We ran HSE06 (partly with r²SCAN force constants) + T-matrix and Boltzmann transport on a substitutional magnesium impurity at the silicon site in β-silicon nitride (P63/m) (neutral, 2 unpaired electrons, 1e20 defects/cm³) (remark: the same calculation in r2SCAN missed its lab check; leaves out scattering by the defect's spin or reorientation; this method makes the pure crystal's conductivity far too high; the force constants are rough) and found that its lattice thermal conductivity at 300 K (perpendicular to c) is 57.5 W/(m K) and its lattice thermal conductivity at 300 K (along c) is 101 W/(m K). When the reaction CH3(g) + H* → CH4(g) (abstraction by a radical) at a surface N adatom on H-passivated GaN(0001) (2×2) surface with N adatoms (1.05 nm² cell) is calculated with HSE06-D3(BJ)//r²SCAN+rVV10 (remark: r2SCAN+rVV10 missed its lab check on barriers; a higher saddle may lie on the way; the barrier may be largely the molecule's release from another site), the transition-state energy (relative to the separated reactants) is 0.38 eV and the reverse barrier (from the adsorbed products) is 0.28 eV. We ran HISS on zinc in place of indium plus added hydrogen close to where amorphous Al2O3 meets the (001) surface of bixbyite-phase In2O3 (3.9 Å into the bixbyite In2O3 from interface 1) (remark: one site in one model; not checked against measurements) and found that its passivation reaction energy (negative if exothermic) exchanging atoms with H2 molecules (Fermi level at mid-gap of bixbyite In2O3) is -2.40 eV. We ran rev-vdW-DF2 on the reaction RuO* → Ru* + O* on Ru(10-15) and found that its Ru-O distance in the transition state (breaking bond) is 2.85 Å, its magnitude of the transition state's imaginary frequency (rigid slab) is 199 cm-1, its net Bader charge on the adsorbate in the transition state is -0.83 e and its zero-point correction to the forward barrier is -0.02 eV. We ran r²SCAN+rVV10 on a Cl atom (bonded to Mo, and to Hf of the surface; one of 2 alike) of intact adsorbed MoO2Cl2 on HfO2(-111) (monoclinic, clean surface) (coverage 0.76 per nm²) and found that its bond length Cl-Mo is 2.53 Å, its bond length Cl-Hf (to the surface) is 2.58 Å and its height above the adsorbate-free surface's top heavy atom is 1.6 Å. We ran HSE06-D3(BJ)//r²SCAN+rVV10 on the etch step (*Ge)2(*GeH)GeH + MeOH(g) → (*Ge)2(*GeH)Ge(OCH3) + H2(g) (MeOH replacing H) on H/Ge(100)-(2×1) with H-Ge-Ge-H dimers (1.28 nm² cell) (remark: not checked against measurements) and found that its adsorption energy before reaction (negative if bound) is -0.30 eV, its reaction energy (from the separated reactants to the separated products) is -0.06 eV, its reaction energy (from the separated reactants to the adsorbed products, before desorption) is -0.15 eV and its desorption energy of the gaseous product is 0.09 eV. When a pair made of a hydrogen interstitial and a substitutional chlorine impurity at the oxygen site in m-zirconia (charge 0, at a 3-fold site of O, C1 symmetry, local vibrational mode: the 3rd highest of 3) is calculated with DFT (r2SCAN), the isotope shift of the harmonic wavenumber (¹⁸O in place of ¹⁶O at an O 2.32 Å from the defect's H) is -1.8 cm-1. When a substitutional aluminum impurity at the lithium site in ferroelectric lithium niobate (R3c) is calculated with hybrid DFT (HSE06), the distance from the Al atom to its nearest neighbour, O (charge +2) is 1.91 Å, the displacement of the Al atom from the lattice site (charge +2) is 0.19 Å, the distance from the Al atom to its nearest neighbour, O (charge +1) is 1.91 Å and the displacement of the Al atom from the lattice site (charge +1) is 0.20 Å. We ran r²SCAN-D4/SMD//B3LYP-D4 with no outer waters on the aqueous conversion of [MnF2(H2O)4] (octahedral, sextet) to [MnF2(H2O)3] (trigonal bipyramidal, sextet) (balanced by liquid water) (remark: not checked against measurements) and found that its standard Gibbs energy change at 25 °C is -0.6 kJ/mol. We ran DFT (r2SCAN) on Li2BaSi (Pmmn) (axes a < c < b) and found that its lattice constant a is 4.665 Å, its lattice constant b is 6.727 Å and its lattice constant c is 6.310 Å. As measured, Li2BaSi (Pmmn) has a = 4.682, b = 6.74 Å (single crystal, X-ray diffraction, on the paper's own axes). We ran DFT (r2SCAN) on an In atom (bonded to 6 O; to 5 O without the defect; 2.59 Å from the defect) at interstitial H (charge -1; as a hydroxyl; nearest metals Ga at 2.5 Å, In at 2.6 Å, In at 2.9 Å, Ga at 3.0 Å and In at 3.1 Å) in indium gallium oxide (amorphous, 3 In per 1 Ga) (remark: not checked against measurements; a learned potential made the glass; metals trap two of the electrons, and in HSE06 such forms are almost never as stable as charge +1; without the cell's charged background, about 0.2 eV higher per unit of positive charge; with the core hole its sign may differ) and found that its initial-state In 1s binding-energy shift (relative to its element's mean in the defect-free film) is -0.30 eV and its initial-state In 1s binding-energy shift (relative to the same atom without the defect) is -0.14 eV. We ran DFT (r2SCAN) on ε-ZrH2 (I4/mmm) (r2SCAN structure) and found that its product ρλ of resistivity and mean free path (constant mean free path, along a) is 19.9 ×10⁻¹⁶ Ω m², its product ρλ of resistivity and mean free path (constant mean free path, along c) is 18.3 ×10⁻¹⁶ Ω m² and its product ρλ of resistivity and mean free path (constant mean free path, from the conductivity's mean over directions) is 19.3 ×10⁻¹⁶ Ω m². We ran LAK on r²SCAN geometries on an O atom (bonded to 3 Ga; 1.75 Å from the defect) at interstitial H (charge +1; as a hydroxyl; nearest metals Ga at 2.4 Å, Zn at 2.5 Å, Zn at 2.5 Å, Ga at 2.7 Å and Ga at 2.8 Å) in gallium zinc oxide (amorphous, 2 Ga per 1 Zn) (remark: such values missed their lab check; a learned potential made the glass) and found that its quadrupole coupling C_Q of ¹⁷O is 3.22 MHz. We ran PBEsol on r²SCAN geometries on Ti migration by the vacancy mechanism in MoN (Pnma) (on Mo's site, paired with a vacancy of Mo, axes b < c < a) (remark: not checked against measurements; the perfect host can distort, which makes this less sure; activation energies built on it missed their lab check) and found that its migration barrier (within the (100) plane) is 3.10 eV, its upper bound on the migration barrier (in all three dimensions) is 3.42 eV and its top of the highest hop in which the guest moves (above the lowest guest-vacancy pair) is 2.55 eV. We ran r²SCAN+rVV10 on Ruddlesden-Popper Sr4Zr3O10 (stress-free) (remark: not checked against measurements; the Ruddlesden-Popper cell can't hold tilts that may lower it) and found that its energy relative to 3 perovskite SrZrO3 + 1 rock-salt SrO is 137.8 meV per formula unit. We ran ωB97M-V//r²SCAN+rVV10 on the reaction O-H* + O-Hf(OH)3* → (O)2Hf(OH)2* + H2O (condensation; following O-H* + HfCl4 → O-HfCl3* + HCl and then O-HfCl3* + H2O → O-HfCl2(OH)* + HCl and then O-HfCl2(OH)* + H2O → O-HfCl(OH)2* + HCl and then O-HfCl(OH)2* + H2O → O-Hf(OH)3* + HCl; the grafted Hf is bonded to one O and two OH of the surface) on hydroxyl-terminated α-Al2O3(0001), 15.3 bridging OH per nm² (1.37 nm² cell) (remark: not checked against measurements) and found that its reaction energy (to the separated products) is 1.72 eV, its reaction energy (to the separated products, at the best site found) is 1.55 eV, its reaction energy (to the adsorbed products, before desorption) is 0.31 eV and its desorption energy of the gaseous product is 1.40 eV. We ran PBE0-D3(BJ)//ωB97X-D3(BJ) on the gas-phase ion-pair formation e⁻ + InH(OH) → In(OH)⁺ + H⁻ + e⁻ (remark: not checked against measurements) and found that its thermochemical threshold energy at 0 K is 9.27 eV. When an I atom (bonded to Ge; one of 4 alike) of gaseous germanium tetraiodide (GeI4) (isolated molecule) is calculated with r²SCAN+rVV10, the bond length I-Ge is 2.51 Å. We ran HISS on a near-interface dangling-bond defect on a Si atom bonded to three O atoms, in SiO2 on (001) silicon (model 2) (2.6 Å into the amorphous SiO2 from interface 1, total charge 0, reaction: Si• + H2O → Si-OH + H) (remark: one path at one site in one model; not checked against measurements) and found that its forward barrier is 1.11 eV, its reverse barrier is 1.59 eV and its reaction energy (final less initial state) is -0.48 eV. When gaseous Ni(EtCp)H⁺ (cation of: (ethylcyclopentadienyl)hydridonickel) is calculated with ωB97M-V//ωB97X-D3(BJ), the ground-state spin multiplicity is 2. When the reaction N-H* + InMe3 → N-InMe2* + CH4 (first ligand exchange) on TiN(111), with a full layer of NH in the places of the next N (0.93 nm² cell) is calculated with r²SCAN+rVV10, the length of the new In-N bond in the product is 2.15 Å. When the gas-phase reaction W(iPr)Cl5 → WCl5 + iPr is calculated with a collision-limit estimate on ωB97M-V//PBE0-D3(BJ) (remark: not checked against measurements; spin-orbit coupling is treated only roughly), the log10 of an upper bound on the high-pressure rate constant in s⁻¹ (200 °C) is 12.6. We ran RPBE on rescaled r²SCAN geometries on the Ti-Ti pair (Ti on Al's site) in NiAl (nickel monoaluminide) (Pm-3m) (CsCl type structure, 108-site supercell) (remark: not checked against measurements; may not be converged with the k-mesh; only an order of magnitude, with no vibrational entropy) and found that its log10 of the equilibrium pairing constant (the pairs' concentration over the product of the lone atoms', all per host atom, in dilute solution at 100 °C) is 1.6 and its log10 of the equilibrium pairing constant (the pairs' concentration over the product of the lone atoms', all per host atom, in dilute solution at 400 °C) is 1.4. When the aqueous conversion of [Ni(C4H4O4)(H2O)5] (octahedral, triplet, ligand bound by 1 carboxyl O) to [Ni(C4H4O4)(H2O)4] (octahedral, triplet, ligand bound by 2 carboxyl O) (balanced by liquid water; ligand, in any protonation state: succinate) is calculated with LC-ωPBE-D3(BJ)/SMD//B3LYP-D4 with no outer waters (remark: not checked against measurements), the standard Gibbs energy change at 25 °C is 7.1 kJ/mol. We ran HSE06 (partly with r²SCAN force constants) + T-matrix and Boltzmann transport on As on Ga's site in ZnInGaO4 (R3m) (ordered model, charge +2, no free-carrier scattering, 1e20 defects/cm³, averaged over directions) (remark: the same calculation in r2SCAN missed its lab check on dopants that give free carriers; the defect's scattering is probably a little low; the real, disordered material conducts heat much less well) and found that its lattice thermal conductivity at 300 K (free paths limited by boundaries to 20 nm) is 5.25 W/(m K), its lattice thermal conductivity at 300 K (free paths limited by boundaries to 100 nm) is 9.36 W/(m K) and its lattice thermal conductivity at 300 K (free paths limited by boundaries to 1000 nm) is 16.0 W/(m K). When bulk solid Fe(C5H5)2 (molecular crystal, space group P21/c, 2 formula units per primitive cell) is calculated with rev-vdW-DF2 (remark: this method missed its lab check on differences between like compounds), the change in zero-point energy on sublimation is -3.0 kJ/mol. We ran r²SCAN+rVV10 on anatase TiO2 with 1 Be for Ti and 2 Ta for Ti in 8 formula units (lowest arrangement found, stress-free, space group P1, the ideal anatase cell's axes a ≤ b) (remark: not checked against measurements; the cell is polar, so this may be a frozen ferroelectric's response; includes local shifts around the defects) and found that its ionic polarization from formal charges is 10.2 μC/cm². We ran r²SCAN+rVV10 on a top Y atom (originally bonded to 8 F) carrying 1 py (py = pyridine) on YF3 surface with (010) orientation (1.66 nm² cell) and found that its Bader charge of the Y atom is 2.41 e, its total Bader charge of the ligands is 0.08 e, its outward displacement of the Y atom is 0.15 Å, its length of the Y atom's shortest bond to the surface is 2.26 Å and its number of the Y atom's remaining bonds to the surface is 8. We ran r²SCAN+rVV10 on a free-standing (001) slab of polar orthorhombic (Pca21) HfO2 with 6 cation layers (polar axis c, 1×2 cell, with 2 × (OH⁻ added on the positive face and H⁺ added on the negative face), doped with 1 Ca for Hf and 1 O vacancy per 52 Å² cell, dopants in the outermost cation layer at the polarization's negative face) (remark: not checked against measurements) and found that its mean effective coordination number of Ca is 4.8, its mean bond length of Ca is 2.299 Å, its mean Bader charge of Ca is 1.62 e, its shortest distance from Ca to O vacancy is 2.08 Å and its mean change in the bond vectors far from the dopants is 0.01 Å. When near-interfacial V_O in an amorphous Al2O3/InGaZnO4 bilayer, both layers amorphous (1.6 Å into the amorphous InGaZnO4 from interface 2, at a site bonded to 2 In + 2 Zn, Fermi level at the VBM of amorphous InGaZnO4, against O2 molecules) is calculated with HISS (remark: one site in one model; not checked against measurements), the formation energy (charge 0) is 4.00 eV. We ran r²SCAN+rVV10 on the band of the rock of CH3 bonded to N (mixed with the rock of CH3 bonded to C; the highest in wavenumber of 3 such; 3 modes per cell) at the reacting site after the step N-H* + Hf(NEtMe)4 → N-Hf(NEtMe)3* + HNEtMe on AlN(10-10), with one NH2 on each top Al and one H on each top N (0.9 nm² cell) (remark: noisy force constants; the product may have lower forms) and found that its share of the named motion in the band is 36 %. We ran scalar-relativistic r²SCAN on an isolated neutral N–Ne atom pair (lowest electronic state found, classical scattering by the repulsive part of the potential, Ne striking N at rest, by laboratory energy) (remark: not checked against measurements) and found that its nuclear stopping cross section (at 244 eV) is 169 eV Å², its nuclear stopping cross section (at 732 eV) is 271 eV Å², its nuclear stopping cross section (at 2441 eV) is 381 eV Å² and its nuclear stopping cross section (at 7322 eV) is 394 eV Å².